{"compound": "Ru3CoCu6Al2", "space_group": "Cm", "method": "HSE06 hybrid DFT", "remark": "doubtful", "heat of formation [eV atom⁻¹]": -0.10}
{"compound": "trigonal Sb2 Se3", "space_group": "P-3m1", "method": "r2SCAN+D3(BJ)", "K0 [GPa]": 34, "experiment": "Sb2 Se3 (Pnma): bulk modulus = 30 GPa (powder, pressure-volume equation of state)"}
{"compound": "hexagonal Bi2 P1 Ti6", "space_group": "P-62m", "method": "SCAN+rVV10", "N(E) within ~0.2 eV of EF [states/eV per atom]": 0.874}
{"compound": "KFeP", "space_group": "P4/nmm", "system": "at 1.5 GPa", "method": "OFR2", "volume per atom [Å³ per atom]": 22.2}
{"compound": "Ba2SrBr6", "space_group": "P-62m", "method": "DD-RSH-CAM", "theoretical Eg^dir [eV]": 5.886}
{"compound": "trigonal Ca1 Cl6 Cs1 Sb1", "space_group": "P312", "method": "DFT (PBEsol)", "me* [m₀]": 1.21}
{"compound": "monoclinic C7H8N4S", "space_group": "P2_1", "system": "-3% isotropic strain within the (001) plane", "method": "HSE06+D3", "longest H bond length in the first coordination shell [angstrom]": 1.092}
{"compound": "monoclinic Bi3 O2 S4 Sb1", "space_group": "Cm", "method": "SevenNet-l3i5 (machine-learned potential)", "volume per atom [Å³ per atom]": 23.8}
{"compound": "Ni2AgSn6", "space_group": "C2/m", "system": "+1.5% biaxial strain in the (001) plane", "method": "TASK", "N(E) within ~0.2 eV of EF [states/eV per atom]": 0.419}
{"compound": "TiCu2Al5", "space_group": "I4/mmm", "method": "HSE06 hybrid DFT", "theoretical bandgap energy [eV]": 0.00}
{"compound": "trigonal C3 Ge3 Pb1 Zr5", "space_group": "P3m1", "method": "PET-MAD-S 1.6 (machine-learned potential)", "remark": "without LO-TO splitting", "highest phonon wavenumber at q = 0 (without LO–TO splitting) [cm⁻¹]": 636}
{"compound": "trigonal In1 O4 W1", "space_group": "P-3m1", "system": "-1% isotropic strain within the (10-10) plane", "method": "r2SCAN meta-GGA", "me* [m₀]": 2.04}
{"compound": "monoclinic Fe2 Pd7 Pt3", "space_group": "C2/m", "system": "+1.8% [010]/[100] shear strain", "method": "DFT-LDA", "total magnetic moment per atom [μB per atom]": 0.74}
{"compound": "KBaTeF", "space_group": "P4/nmm", "method": "PET-MAD-S 1.6+D3(BJ) (machine-learned potential)", "isotropic shear modulus μ (Hill approximation) [GPa]": 14.90, "Young's modulus (Voigt–Reuss–Hill average) [GPa]": 38.41, "elastic stiffness c11 [GPa]": 54.59, "elastic stiffness c12 [GPa]": 10.23, "elastic stiffness c13 [GPa]": 25.16, "elastic stiffness c33 [GPa]": 42.47}
{"compound": "tetragonal Pt1 Ru4 V5", "space_group": "P4/mmm", "system": "in the V5Ru4Co lattice", "method": "r2SCAN meta-GGA", "⟨dNN⟩ [angstrom]": 2.565, "average nearest-neighbor distance at the 14-coordinate Pt site [angstrom]": 2.791}
{"compound": "triclinic F5 Ge1 Sb1", "space_group": "P1", "method": "vdW-DF-C09", "remark": "doubtful", "me* [m₀]": 1.31}